Li2AuAlAs2 (R3m), (11-20) surface, 4.3 Å film by RPBE → ionization energy 4.41 eV
ordered PtGe0.5Si0.5 (Pmc2_1), (010)-oriented surface, 18.3 Å thick film by PET-OMat-S (machine-learned potential) → specific surface energy 1.48 J/m^2
copper indium aluminum oxide (Cu3In2AlO6) (C2/m), neutral O monovacancy (next to 2 Al, 1 Cu and 1 In), 36 atoms/cell by PBEsol0 → theoretical widest DOS gap near the Fermi level E_F 3.065 eV, theoretical energy gap between occupied and unoccupied states 3.065 eV
diamond (carbon), (110)-oriented surface, film thickness: 3.8 Å, termination: H by GGA-PBE → slab thickness between the outermost non-H nuclei 2.475 angstrom, closest contact distance among atoms other than hydrogen 1.525 angstrom
ordered Ta0.2Nb0.8N (P-6m2) by GGA-PBEsol → D(E) averaged from about 0.4 eV below to about 0.4 eV above E_F 0.119 states/eV per atom
beta-indium(II) selenide by PBE+D3(BJ) → unit cell dimension a 4.034 angstrom, c lattice constant 16.76 angstrom [measured: a = 4, c = 16.62 Å (powder, X-ray diffraction)]
rock-salt yttrium monobismuthide, (001)-oriented surface, 19.0 Å thick film by RPBE → WF 3.88 eV
orthorhombic MgGeN2 (Pna21), (100) surface, 11.0 Å film by PBE+D3 → ionization energy 4.82 eV
ordered PbSi1.5Ge2.5 (I-4m2), P-on-Ge substitution (site 1 of 3), 4% P substitution by GGA-PBE → D(E) averaged from about 0.4 eV below to about 0.4 eV above E_F 0.136 states/eV per atom
MoGeSi (I4mm), (100) surface, 6.6 Å film by LDA (remark: doubtful: it includes the strain energy of another functional's geometry) → specific surface energy 2.62 J/m^2
ZrPtSi2 (Pmc21) by LAK → D(E) averaged from about 0.4 eV below to about 0.4 eV above E_F 0.420 states/eV per atom
beta-gallium sesquioxide (C2/m), N-on-O substitution (site 1 of 3), substitution level 1/18 by r²SCAN+D3(BJ) (remark: doubtful: it includes the strain energy of another functional's geometry) → ΔE_sub 4.33 eV
α-cuprous tetrachloroaluminate, neutral Cu monovacancy, 24 atoms/cell by r²SCAN → net μ_spin per cell 1 μ_B, highest spin magnetic moment among all atomic sites 0.271 μ_B
Bi3SbSe4Te2, sheet by WC (remark: doubtful: it includes the strain energy of another functional's geometry) → ΔH_f -0.27 eV per atom
beryllium copper oxide (Be3CuO4) (Amm2) by PBE+D4 → D(E) averaged from about 0.4 eV below to about 0.4 eV above E_F 0.272 states/eV per atom, spin polarization around the Fermi energy -56.93 %, highest spin magnetic moment among all atomic sites 0.575 μ_B
bcc elemental tantalum, (001)-oriented surface, 6.6 Å thick film by GGA-PBEsol → avg. NN distance r_NN 2.769 angstrom, vertical distance between the film's topmost and bottommost nuclei 4.666 angstrom, shortest interatomic distance 2.769 angstrom
rock-salt columbium carbide by GGA-PBEsol → mean atomic volume 11.0 Å3/atom [measured: volume 11.16 Å³/atom (diffraction)]
Ti2Ga, (10-10) film, about 8 Å thick, with Ag for the outermost Ga by r²SCAN → WF 3.62 eV
orthorhombic monostrontium ruthenate, (001)-oriented surface, 11.1 Å thick film by MACE-MPA-0 (machine-learned potential) → specific surface energy 1.14 J/m^2
chromium nickel telluride (CrNiTe2) (P-3m1) by GGA-PBE → magnetic moment per atom 0.67 μB/atom
Cu (Fm-3m), (111) surface, 12.4 Å film by MEAM (force field) → specific surface energy 1.17 J/m^2 [measured: Cu (fcc, Fm-3m): mean surface energy 1.75 J/m²]
Ti2AlAs (Imm2), (100) surface, 6.9 Å film by RPBE → D(E) averaged from about 0.2 eV below to about 0.2 eV above E_F 0.973 states/eV per atom
RuNiAl3 (I4mm), (110) surface, 8.6 Å film by GGA-PBE (remark: doubtful: it includes the strain energy of another functional's geometry) → specific surface energy 1.52 J/m^2
CoPd intermetallic (C2/m), (001)-oriented surface, 13.1 Å thick film by GGA-PBEsol → WF 4.87 eV